DFT results

formula  space group  functional  cell volume per atom [Å³ per atom]  measured
L12 Ti₃Al  -  r2SCAN  16.6  Ti3Al (P63/mmc): volume 16.72 Å³/atom (300 K, diffraction)
V₄Ga₂C  Fd3̄m  r2SCAN  12.3  -
D019 YAl₃  P6₃/mmc  r2SCAN  19.6  -
rhombohedral perovskite LaCuO₃  -  r2SCAN+U  11.5  volume 11.54 Å³/atom (diffraction)